Computed values

With r2SCAN, we obtain for ZrCu₄Si₃ (space group P4/mmm, tetragonal) a volume of 14.1 Å³ per atom.
Calculations on Ba4Bi3O10 (space group I4/mmm) with r2SCAN yield a volume of 17.4 Å³ per atom.
With r2SCAN, we obtain for Ho3Co2Al5 (space group P4/mbm) a volume of 18.1 Å³ per atom.
With r2SCAN, we obtain for AgCuHgSnTe4 (space group I-4) a volume of 32.1 Å³ per atom.
With HSE06, we obtain for Sc₃GaO₆ (space group Ia3̄, cubic) a volume of 11.4 Å³ per atom.
With r2SCAN, we obtain for CaPd4Si3 (space group P4/mmm) a volume of 16.5 Å³ per atom.
With r²SCAN+U, we obtain for Ba₂MnTiO₅ (space group Ima2, orthorhombic) a volume of 14.7 Å³ per atom.
When Ti2Se (Pnnm) is measured, the volume is 16.46 Å³/atom (diffraction). With r²SCAN+rVV10, we obtain for α-Ti₂Se a volume of 16.1 Å³ per atom.
With r2SCAN, we obtain for Ta₆Zn₇ (space group R3̄m, rhombohedral) a volume of 15.3 Å³ per atom.
Calculations on cadmium silicon phosphide (CdSiP₂) (space group I4̄2d, tetragonal) with HSE06 yield a volume of 21.2 Å³ per atom.
With HSE06, we obtain for KTaB₂O₆ (space group Pmn2₁, orthorhombic) a volume of 13.7 Å³ per atom.
With r2SCAN, we obtain for RbAg2In9 (space group I41/amd) a volume of 26.3 Å³ per atom.
With r2SCAN, we obtain for Th₅Cu₆ (space group Cmmm, orthorhombic) a volume of 21.8 Å³ per atom.
Calculations on Y₃Rh₇P₄ (space group C2/m, monoclinic) with r2SCAN yield a volume of 15.7 Å³ per atom.
With HSE06, we obtain for Al2SbP (space group I-42d) a volume of 24.5 Å³ per atom.
Calculations on Ca2BiMnO6 (space group P21/c) with r2SCAN yield a volume of 12.3 Å³ per atom.
Calculations on Ca₄Ta₂O₉ (space group P3̄c1, trigonal) with r2SCAN yield a volume of 13.4 Å³ per atom.
Calculations on ErV₄Al₈ (space group I4/mmm, tetragonal) with r2SCAN yield a volume of 16.7 Å³ per atom.
Calculations on Zr₃Ag₄Zn₂ (space group I4/mmm, tetragonal) with r2SCAN yield a volume of 18.2 Å³ per atom.
Calculations on Y6SbO12 (space group R-3) with r2SCAN yield a volume of 13.6 Å³ per atom.
With r2SCAN, we obtain for Mn₇F₁₆ (space group R3̄, rhombohedral) a volume of 13.5 Å³ per atom.
With r²SCAN+U, we obtain for double perovskite Ba₂CoReO₆ a volume of 13.3 Å³ per atom.
As measured, Cu2MgSiS4 (Pmn21) has a volume of 18.83 Å³/atom (293 K, diffraction). Calculations on Cu2MgSiS4 (space group I-42m) with r²SCAN+rVV10 yield a volume of 18.4 Å³ per atom.
Calculations on Zr₄AlC₃ (space group P6₃/mmc, hexagonal) with r2SCAN yield a volume of 15.3 Å³ per atom.